We ran DFT-PBEsol on SnPtMg2 (No. 194) and found that its elastic constant C33 is 170.7 GPa, its elastic constant C44 is 37.32 GPa, its Poisson's ratio (Hill average) is 0.322, its longitudinal speed of sound in a polycrystal is 4.256 km/s, its transverse speed of sound in a polycrystal is 2.179 km/s and its elastic Debye temperature is 270.8 K.
We ran DFT-HSE06 on an indium atom occupying a zinc lattice site in Zn2IrMg2 (No. 15) (1 in 12) (remark: doubtful: it includes the strain energy of another functional's geometry) and found that its substitution energy is 0.25 eV.
We ran SCAN+rVV10 on AgPtY2 (No. 123) (remark: doubtful) and found that its density of states within about 0.2 eV of the Fermi level is 0.591 states/eV per atom.
When the (001) surface of Hf2N (Pnnm) (4.8 Å film) is calculated with DFT-r2SCAN, the mean distance to the nearest neighbour is 2.112 Å, the distance between the film's outermost nuclei is 3.087 Å and the shortest distance between two atoms is 2.060 Å.
When bulk Sn2Nb (Fddd) is measured, the band gap is 0 eV (a metal, no gap). We ran DFT-HSE06 on Sn2Nb(100) surface (No. 140) (10.3 Å film) and found that its calculated band gap is 0.00 eV.
We ran DFT-r2SCAN on a neutral carbon-site vacancy in AlHf3C2 MAX phase (36-atom cell) and found that its mean outward shift of the defect site's first shell of neighbours is 0.079 Å and its largest shift of a host atom is 0.082 Å.
We ran DFT-r2SCAN on a neutral aluminum-site vacancy (next to 6 Al, 2 Ni and 4 Ti) in Al7NiTi4 (No. 71) (36-atom cell, from the pure elements) and found that its defect formation energy is 2.75 eV.
We ran SevenNet-l3i5+D3(BJ) (machine-learned potential) on a neutral indium-site vacancy (site 1 of 2) in ordered In0.5Ga0.5N (No. 9) (32-atom cell, from the pure elements) and found that its defect formation energy is 6.24 eV.
We ran DFT-PBEsol on a neutral fluorine interstitial in NbSi3C4 (No. 6) (32-atom cell, from the pure elements) and found that its defect formation energy is -0.60 eV.
When AlSc2Si2(100) surface (No. 127) (16.4 Å film) is calculated with r2SCAN+rVV10 (remark: doubtful: it includes the strain energy of another functional's geometry), the surface energy is 1.72 J/m².
We ran DFT-PBEsol on a (11-20) slab of Al2LaGe2 (about 8 Å thick) and found that its density of states within about 0.2 eV of the Fermi level is 0.535 states/eV per atom.
We ran DFT-PBEsol on V2Ru (Cmcm) and found that its volume is 13.0 Å³ per atom.